HSE06+D3 run on AlSeCl (Pmmn, No. 59), at 0.5 GPa finished: longest center-to-vertex distance in the Cl coordination polyhedron = 2.353 angstrom, volumetric strain = -2.407 %
rev-vdW-DF2 run on P (Pa-3, No. 205) finished: cell volume per atom = 32.6 Å³ per atom; vs lab value: P (Cmce): volume = 19.03 Å³/atom (293 K, diffraction)
DFT-PBEsol run on Rb2NaP (P6_3/mmc, No. 194) finished: Voigt–Reuss–Hill shear modulus = 9.39 GPa, isotropic Young's modulus in the Voigt–Reuss–Hill (VRH) scheme = 23.51 GPa, C11 = 32.32 GPa, C12 = 12.17 GPa, C13 = 9.91 GPa
MS1 run on Mg2MoInO6 (R3, No. 146), +2% biaxial strain in the (0001) plane finished: cell volume per atom = 11.5 Å³ per atom